LDA predicts that MgCd4Se5 (I-4m2, tetragonal) has a calculated lowest direct bandgap of 0.698 eV. GW (G₀W₀@r2SCAN) predicts that chalcopyrite-type ZnGeP2 has a calculated band gap of 1.94 eV. Experiment gives ZnGeP2 (I-42d) a band gap of 2.2 eV (chalcopyrite, 0 K, direct). WC predicts that ScSbGa2O6 (Pcc2, orthorhombic) (remark: doubtful: it includes the strain energy of another functional's geometry) has an E_f of -2.07 eV/atom. PBEsol gives Ga3AlAs2Sb2 (Pmm2, orthorhombic) an E_f of -0.20 eV/atom. PBEsol+SOC gives FeIr7 (Fm-3m, cubic) (remark: not the ground state) a calculated band gap of 0.00 eV. rVV10 gives CuAgS2C2O6F6 (R3, rhombohedral) a conduction-band effective mass of 1.03 m0. LDA gives RuCd2 (P4/mmm, tetragonal) (constrained to the RuIn2 lattice) an electronic density of states near the Fermi level (within about 0.2 eV) of 0.803 states/eV per atom. LDA gives Y2TaNbO8 (C2, monoclinic) (remark: doubtful) a conduction-band effective mass of 2.01 m0. PBEsol gives Cu3Ir4Si2 (P-3m1) an average volume per atom of 12.6 Å3/atom. LDA predicts that YBr3 (C2/m, monoclinic) has an E_f of -2.23 eV/atom. As measured, YBr3 (R-3) has a formation enthalpy of -845.6 kJ/mol (298 K, solution calorimetry in 4 N HX). PBEsol gives ZnBAlS4 (I-4) a directionally averaged long-wavelength refractive index of 2.403 and a refractive index difference n_e − n_o of 0.007. HSE06 predicts that CaPdAgGa (R3m, rhombohedral) (constrained to the CaPdCuGa lattice) has an electronic density of states near the Fermi level (within about 0.2 eV) of 0.399 states/eV per atom and a Fermi velocity averaged over the Fermi surface of 8.460 10⁵ m/s. r2SCAN predicts that Mg2Ga3AlO8 (R3m, rhombohedral) ((0001) in-plane biaxial strain of -0.75%) has an a of 5.800 Å, a cell parameter along the c axis of 14.34 Å, a ρ_calc of 4.922 g/cm^3, an average distance from each atom to its closest neighbor of 1.895 Å, a shortest bond length from O to its first coordination sphere of 1.817 Å and a distance from O to its farthest first-shell neighbor of 2.069 Å. SevenNet-l3i5 (machine-learned potential) gives HfW2C3 (P-3m1) (remark: without LO-TO splitting) a top zone-centre optical mode of 611 cm⁻¹. PBEsol predicts that SrGaPO (P3m1, trigonal) (remark: without LO-TO splitting) has a top zone-centre optical mode of 552 cm⁻¹. r2SCAN predicts that TaNbS2 (P-31m, trigonal) has a ρ_calc of 9.090 g/cm^3, an average distance from each atom to its closest neighbor of 2.516 Å, an a of 5.668 Å, a cell parameter along the c axis of 6.657 Å, an average distance between Nb and its 6 nearest neighbours of 2.519 Å and an average distance between Ta and its 6 nearest neighbours of 2.517 Å. HSE12s gives PtFe2 (Fm-3m, cubic) a lowest optical phonon frequency at Γ (imaginary shown as negative) of 176.8 cm⁻¹. AM05 gives Au2NiIn (I4/mmm, tetragonal) (constrained to the Au2AgIn lattice) a magnetization M of 0.00 μB per atom. PET-OMat-S (machine-learned potential) predicts that Ir3In2Al (P4/mmm, tetragonal) ((001) in-plane biaxial strain of +2.4%) has an average volume per atom of 16.4 Å3/atom. PBEsol gives Ca2MgS3 (P-3m1) a low-frequency dielectric constant of 12.8. HSE06 predicts that Sr2Fe2OS2Cl2 (I4/mmm, tetragonal) (uniaxially strained by +2% along [001], zero transverse strain) has a maximum atom-resolved spin moment of 3.574 μB, an E(ε) − E(0) of 2.136 meV/atom and a uniaxial stress σ (positive in tension) of 1.709 GPa. PBEsol predicts that Sr2Ir2GaGe (P4mm, tetragonal) has a bulk modulus B of 52 GPa. PBEsol gives TiAlSi (P-62m, hexagonal) a bulk modulus B of 133 GPa. PBEsol+DMFT gives ZrNiCuSi2 (I-4m2) a calculated band gap of 0.00 eV.